Simulation summary

1. zinc-blende SiGe (F-43m): DFT (PBEsol) Hill shear modulus 53.66 GPa, VRH-averaged elastic modulus E 130.5 GPa, elastic stiffness coefficient c11 130.0 GPa, elastic stiffness coefficient c12 49.89 GPa, elastic stiffness coefficient c44 65.29 GPa
2. ordered Sn0.2Ge0.8Se (R3m): PET-OMat-S (machine-learned potential) Hill shear modulus 19.92 GPa, VRH-averaged elastic modulus E 49.74 GPa, elastic stiffness coefficient c11 76.70 GPa, elastic stiffness coefficient c12 21.33 GPa, elastic stiffness coefficient c13 23.52 GPa, elastic stiffness coefficient c33 32.32 GPa
3. Mg3S2Se (P3m1), external pressure of 3 GPa: PET-OMat-S (machine-learned potential) Hill shear modulus 16.15 GPa, VRH-averaged elastic modulus E 44.64 GPa, elastic stiffness coefficient c11 90.02 GPa, elastic stiffness coefficient c12 51.77 GPa, elastic stiffness coefficient c13 46.44 GPa, elastic stiffness coefficient c33 97.07 GPa
4. 4H diamond (C) (P6_3/mmc): DFT (PBEsol) Hill shear modulus 530.1 GPa, VRH-averaged elastic modulus E 1143 GPa, elastic stiffness coefficient c11 1197 GPa, elastic stiffness coefficient c12 109.5 GPa, elastic stiffness coefficient c13 42.80 GPa; vs experiment: C (Fd-3m): shear modulus 535.1 GPa (single crystal, 0 K); C (diamond, Fd-3m): Young's modulus 1000 GPa
5. indium scandium nitride InSc2N3 (P-3m1): DFT (PBEsol) Hill shear modulus 124.8 GPa, VRH-averaged elastic modulus E 310.6 GPa, elastic stiffness coefficient c11 401.8 GPa, elastic stiffness coefficient c12 112.5 GPa, elastic stiffness coefficient c13 101.6 GPa
6. intermetallic Ru2Ni (P-62m): PET-OMat-S (machine-learned potential) Hill shear modulus 117.1 GPa, VRH-averaged elastic modulus E 305.1 GPa, elastic stiffness coefficient c11 419.2 GPa, elastic stiffness coefficient c12 171.8 GPa, elastic stiffness coefficient c13 173.4 GPa, elastic stiffness coefficient c33 449.8 GPa
7. tantalum tungsten germanide TaWGe4 (Cmmm): PET-OMAD-S (machine-learned potential) Hill shear modulus 119.3 GPa, VRH-averaged elastic modulus E 289.2 GPa
8. intermetallic W3Mo3PtAg (Pmmm): PET-MAD-S 1.6 (machine-learned potential) Hill shear modulus 78.75 GPa, VRH-averaged elastic modulus E 212.1 GPa, Voigt-Reuss-Hill Poisson ratio ν_VRH 0.347, longitudinal acoustic velocity (polycrystalline average) 4.704 km/s, transverse sound velocity vt of the polycrystalline aggregate 2.279 km/s, Debye temperature (elastic) 304.9 K
9. Nb3Ru3SnGeSi2 (Pm): PET-OMat-S (machine-learned potential) Hill shear modulus 54.78 GPa, VRH-averaged elastic modulus E 147.2 GPa, Voigt-Reuss-Hill Poisson ratio ν_VRH 0.344, longitudinal acoustic velocity (polycrystalline average) 5.390 km/s, transverse sound velocity vt of the polycrystalline aggregate 2.630 km/s, Debye temperature (elastic) 339.5 K
10. tungsten telluride W5Te8 (P-3m1): PET-OMat-S (machine-learned potential) Hill shear modulus 36.78 GPa, VRH-averaged elastic modulus E 93.29 GPa, elastic stiffness coefficient c11 102.3 GPa, elastic stiffness coefficient c12 36.47 GPa, elastic stiffness coefficient c13 55.94 GPa, elastic stiffness coefficient c33 107.5 GPa
11. B5P2As2Sb (I-4m2): GFN1-xTB (tight binding) Hill shear modulus 117.7 GPa, VRH-averaged elastic modulus E 281.0 GPa, elastic stiffness coefficient c11 333.5 GPa, elastic stiffness coefficient c12 38.04 GPa, elastic stiffness coefficient c13 89.19 GPa, elastic stiffness coefficient c33 275.4 GPa
12. CdMg2SeTe2 (P3m1): PET-MAD-S 1.6 (machine-learned potential) Hill shear modulus 14.66 GPa, VRH-averaged elastic modulus E 39.22 GPa, elastic stiffness coefficient c11 63.05 GPa, elastic stiffness coefficient c12 29.54 GPa, elastic stiffness coefficient c13 26.88 GPa, elastic stiffness coefficient c33 70.22 GPa
13. Cu2GaScO4 (P-3m1): MACE-MPA-0 (machine-learned potential) Hill shear modulus 45.51 GPa, VRH-averaged elastic modulus E 122.3 GPa, elastic stiffness coefficient c11 184.9 GPa, elastic stiffness coefficient c12 76.51 GPa, elastic stiffness coefficient c13 89.38 GPa, elastic stiffness coefficient c33 347.1 GPa
14. Si: GFN1-xTB (tight binding) Hill shear modulus 46.99 GPa, VRH-averaged elastic modulus E 118.8 GPa, structural energy difference relative to the R-3 form -177.8 meV atom⁻¹; vs experiment: shear modulus 66.5 GPa, Young's modulus 160 GPa (diamond)
15. barium zirconium lead oxide Ba2ZrPbO6 (P4/mmm): MACE-MPA-0 (machine-learned potential) Hill shear modulus 64.83 GPa, VRH-averaged elastic modulus E 164.6 GPa
16. rutile GeO2 (P4_2/mnm): DFT (PBE) Hill shear modulus 122.3 GPa, VRH-averaged elastic modulus E 305.2 GPa, elastic stiffness coefficient c11 257.5 GPa, elastic stiffness coefficient c12 141.9 GPa, elastic stiffness coefficient c13 150.1 GPa; vs experiment: shear modulus 150 GPa (tetragonal, isotropic average), Young's modulus 378 GPa (tetragonal), C11 337.2 GPa (rutile structure, 298 K), C12 188.2 GPa (single crystal, ultrasonics), C13 187.4 GPa (single crystal, ultrasonics)